Simulation summary

O3ScV (P63/mmc, #194); MACE-MPA-0 (machine-learned potential); V/N: 12.0 Å³ per atom
KBrI6 (C2/m); HSE06 hybrid DFT; computed band gap E_g: 1.92 eV
CGe5Si8 (R3m, #160), (0001) biaxial strain, ε_∥ = -3%, ε_⊥ = 0; GFN1-xTB (tight binding); density of states within about 0.4 eV of the Fermi energy: 0.110 states/eV per atom; E_strained − E_unstrained: 29.46 meV atom⁻¹; average of the two in-plane principal stresses (tension taken as positive): -7.540 GPa
BiInSc (P4/nmm, #129); DFT (PBEsol); V/N: 25.9 Å³ per atom
RuPt (Pm-3m); r2SCAN meta-GGA; V/N: 14.8 Å³ per atom
AgLaS2SeSr (Cmcm, #63); revPBE0; computed band gap E_g: 3.38 eV
Ba3Sr2ZnO6 (C2); MACE-MPA-0+D3(BJ) (machine-learned potential); wavenumber of the lowest-lying optical phonon at the Brillouin zone centre (negative if imaginary): 52.50 cm-1
CuIr6Ti5 (Immm, #71); HSEsol; density of states within about 0.4 eV of the Fermi energy: 0.386 states/eV per atom
ordered Al0.8Ga0.2Sb (I-4, #82); r2SCAN meta-GGA; C13: 40.04 GPa; C33: 86.02 GPa; C44: 41.40 GPa; Poisson's ratio ν_H in the Hill approximation: 0.253; Vickers hardness H_V from an empirical formula: 4.949 GPa; longitudinal wave speed c_L in a polycrystal: 4.728 km/s
CCrMnSc2Si2 (Cm, #8), Cm ordered phase, 33% dissimilar pairs; PBEsol+DMFT; largest persistent d-electron local moment in the paramagnet: 0.902 μ_B; largest equal-time local magnetic moment of any d shell: 2.119 μ_B; quasiparticle mass enhancement: 1.671
Ag3Al4Ni6Rh3 (Cm, #8); HSE06 hybrid DFT; computed band gap E_g: 0.00 eV
Pb3S2Te (C2/m, #12), ordered, space group Immm; optPBE-vdW; V/N: 30.3 Å³ per atom
Co3Pt2Pd2Ni (P-4m2); PBEsol+DMFT; largest persistent d-electron local moment in the paramagnet: 1.779 μ_B; largest equal-time local magnetic moment of any d shell: 1.969 μ_B
Ag2Cl6Te (R-3, #148), (11-20)-plane biaxial strain: +0.5%; LC-ωPBE; computed E_g^dir: 8.143 eV
Fe2MoS8W (Imm2, #44); r2SCAN+D3(BJ); net magnetic moment μ: 0.32 μB/atom
Pb4Se2SnTe3 (R3m, #160), under an applied pressure of 4 GPa; r2SCAN meta-GGA; V/N: 29.9 Å³ per atom
MoCu3 (Fm-3m), on the lattice of TiCu3; r2SCAN meta-GGA; mean NN distance: 2.542 Å; average Mo-site bond length (8 nearest neighbors): 2.542 Å
BiBr6Cs2In (Fm-3m, #225), (001)-plane biaxial strain: +2%; HSE06 hybrid DFT; electron effective mass m*: 0.22 mₑ
neon (Ne) (Im-3m, #229); r2SCAN+D3(BJ); electron effective mass m*: 0.76 mₑ; vs experiment: Ne (solid, Fm-3m): electron mass = 0.5 m_e (from Wannier series of methyl iodide impurity, impurity absorption spectra)
xenon (Xe) (Im-3m, #229); HSEsol; computed E_g^dir: 7.319 eV; vs experiment: Xe (Fm-3m): band gap = 9.28 eV (experimental value quoted from Haensel et al.)
C4H4TlI3N2 (P-1, #2), under an applied pressure of 4 GPa; rVV10 (remark: doubtful); harmonic mean of the directional hole effective masses: 1.806 mₑ
MoNbS4 (R3m, #160), shear strain of +4.5% between the [11-20] and [1-100] directions; EV93; density of states within about 0.2 eV of the Fermi energy: 0.443 states/eV per atom
P9S2Se4 (P-1, #2); DFT (PBEsol); ΔE_f: -0.01 eV atom⁻¹
CNb2V (P63/mmc, #194); SevenNet-l3i5 (machine-learned potential); V/N: 14.4 Å³ per atom
silicon pyrophosphate (SiP2O7) (P63/m, #176); revTPSS; electron effective mass m*: 0.53 mₑ
AgMg3Y4 (P4/mmm, #123), (110)-plane biaxial strain: -1.5%; r2SCAN meta-GGA; V/N: 26.0 Å³ per atom
MoPd3Si5 (P3m1, #156); r2SCAN meta-GGA; ΔE_f: -0.07 eV atom⁻¹
Au2Cs4PSb (Amm2, #38); rSCAN (remark: doubtful: it includes the strain energy of another functional's geometry); ΔE_f: -0.56 eV atom⁻¹
antiperovskite GeOSr3 (Pnma, #62), (001)-plane biaxial strain: +1.5%; CHGNet 0.3.0+D3(BJ) (machine-learned potential); V/N: 25.8 Å³ per atom; vs experiment: unstrained GeOSr3 (Pnma): volume = 25.73 Å³/atom (diffraction)
Nb2NiAl3 (P63/mmc), -1.2% biaxial strain in the (10-10) plane; DFT (PBEsol); V/N: 14.3 Å³ per atom
Au4Ca2GaZn3 (P-4m2, #115); SCAN (remark: doubtful); density of states within about 0.2 eV of the Fermi energy: 0.396 states/eV per atom
B4C4La (P-6m2, #187), (0001)-plane biaxial strain: +2.4%; AM05; density of states within about 0.2 eV of the Fermi energy: 0.444 states/eV per atom